First-principles data

r2SCAN gives Zr₆Ag₇F₃₁ [R3̄] (uniaxially strained by -1% along [112̄0]) a V/N of 12.4 Å3/atom. Measurements on unstrained Zr6Ag7F31 (R-3) find a volume of 12.61 Å³/atom (diffraction).
HSE06 gives CuInTe₂ (copper indium telluride) [I4̄2d] (uniaxially strained by -1.5% along [001]) a V/N of 30.4 Å3/atom. When unstrained CuInTe2 (I-42d) is measured, the volume is 29.33 Å³/atom (diffraction).
CHGNet 0.3.0 (machine-learned potential) predicts that Ga₄RhRu₅Mn₂ [Cm] (+3% biaxial strain parallel to (010)) (remark: not the ground state) has a V/N of 13.9 Å3/atom.
SOGGA11 gives Al₅CuRh₄ [P4/mmm] (-1.2% biaxial strain parallel to (001)) a V/N of 13.4 Å3/atom.